| Formula | Space group | Case | measured | Functional | Remark | Result |
|---|---|---|---|---|---|---|
| tetragonal Th2Cu2Sn(201) surface | P4/mbm, No. 127 | - | - | r2SCAN | on (201), with the saddle 1.37 eV below the gas | activation barrier E_a for dissociative adsorption of CO2(g) calculated with the r2SCAN functional 0.00 eV |
| tetragonal Al2SiTe | I-42d, No. 122 | - | - | HSEsol | - | heat of formation -0.19 eV per atom |
| cubic FeAl4 | Im-3m, No. 229 | - | - | r2SCAN with the RPA's correction | - | mean formation energy of a set of vacancies (RPA-corrected) 1.22 eV |
| orthorhombic RuRh(001) surface | Pmma, No. 51 | - | - | r2SCAN | - | work function 4.93 eV |
| PuNi3-type YNi3 | - | - | - | r2SCAN | - | compression modulus 144 GPa |
| tetragonal Y3Si6N11 | P4bm, No. 100 | start: r²SCAN | - | GW (G0W0 from r2SCAN) | - | theoretical band gap 4.80 eV |
| orthorhombic BaSbF5 | Pbcm, No. 57 | - | volume = 17.44 Å³/atom (diffraction) | r2SCAN+rVV10 | - | volume 17.0 Å³ per atom |
| tetragonal Cu15Au4Ge | P4/mmm, No. 123 | - | - | r2SCAN | - | magnetic moment per atom 0.00 μB per atom |
| rhombohedral Ga3O3N | R-3m, No. 166 | - | - | r2SCAN+rVV10 | - | heat of formation -1.68 eV per atom |
| monoclinic GdBiBr6 | C2, No. 5 | - | - | r2SCAN+rVV10 | - | volume 35.2 Å³ per atom |
| monoclinic Sc5O6 | C2/m, No. 12 | - | - | r2SCAN+rVV10 | - | density 4.22 g/cc; energy relative to the most stable decomposition products 72 meV/atom; cohesive energy per atom 6.96 eV per atom; total DOS at the Fermi energy 0.35 per eV per atom |
| rhombohedral ZnAl4As4Se | R3m, No. 160 | - | - | r2SCAN+rVV10 | - | magnetic moment per atom 0.00 μB per atom |
| tetragonal Cd2SiS4 | I-4, No. 82 | - | - | HSE06 | - | heat of formation -0.74 eV per atom |
| Ni4Sn3Si | P21/m | - | - | r2SCAN | - | magnetic moment per atom 0.00 μB per atom |
| K4SeCl2 | I41/amd | - | - | DD-r2SCANH with spin-orbit coupling | - | E_g^dir − E_g (DD-r2SCANH) 0.04 eV |
| monoclinic Ag2HgGeSeS3 | Pc, No. 7 | - | - | r2SCAN | - | magnetic moment per atom 0.00 μB per atom |
| Y2PbO | I-42d | - | - | r2SCAN | - | shear modulus G 28 GPa; Young's modulus of elasticity 73 GPa |
| monoclinic Zn3In2Te6 | C2, No. 5 | - | - | HSE06 | - | theoretical min. direct gap 1.78 eV; theoretical band gap including spin-orbit coupling 1.50 eV |
| trigonal Bi4As2Se3 | P-3m1, No. 164 | point defect Cr_{Bi} | - | the study of a defect (r2SCAN+rVV10, against HSE06's band edges) | - | defect formation energy (DFE) with E_F at the center of the band gap, under defect-favoring growth conditions 0.85 eV; mid-gap defect formation energy minimised over sites and allowed chemical potentials 0.85 eV |
| tetragonal La16VSi11(100) surface | P-4, No. 81 | - | - | r2SCAN | perhaps lowered by a distortion | E_surf 0.85 J/m² |
| monoclinic Na3AgSn2O6 | C2/m, No. 12 | ion: O, by: vacancy, directions: 3 | - | a learned potential (on structures that it relaxed and DFT didn't) | - | MLIP migration energy for three-dimensional vacancy-mediated O diffusion 2.43 eV |
| rhombohedral CsPt2Te3 | R-3m, No. 166 | - | - | r2SCAN+rVV10 | - | volume 32.5 Å³ per atom |
| monoclinic Ba7Cd(O2)8 | Cm, No. 8 | spin polarization neglected | - | PBE0 | - | density 5.62 g/cc |
| tetragonal Ba3V2O7 | I4/mmm, No. 139 | - | - | HSE06 | - | theoretical min. direct gap 1.80 eV |
| tetragonal La6Ge3N2 | I4/mmm, No. 139 | - | - | HSE06 | - | theoretical band gap 0.00 eV |
| Ni4SnGe3 | P21/m | (001) surface, no spin | - | r2SCAN | - | E_surf 1.29 J/m² |
| tetragonal Cu2SeCl(211) surface | I-42d, No. 122 | - | - | r2SCAN+rVV10 | - | E_surf 0.45 J/m² |
| monoclinic Pr4Sb3Se | P2/c, No. 13 | - | - | r2SCAN | - | shear modulus G 38 GPa; Young's modulus of elasticity 94 GPa |
| orthorhombic YPdAu(130) surface | Cmcm, No. 63 | - | - | the study of adsorption in HSE06+D4 (starting from r2SCAN's structures) | - | C adsorption energy (HSE06+D4) 3.47 eV; adsorption energy E_ads of CH3 calculated using HSE06 with the D4 dispersion correction 0.31 eV; E_ads(C) − E_ads(CH3) (HSE06+D4) 3.16 eV |
| tetragonal BaPd2O4 | I4_1/a, No. 88 | - | - | r2SCAN | - | magnetic moment per atom 0.28 μB per atom |
| monoclinic Sc6S5 | C2/m, No. 12 | - | - | r2SCAN | - | adsorption energy of OOH calculated with the r²SCAN functional 1.87 eV |
| cadmium tin phosphide chalcopyrite(213) surface | - | - | - | r2SCAN | may be polar | E_surf 0.83 J/m² |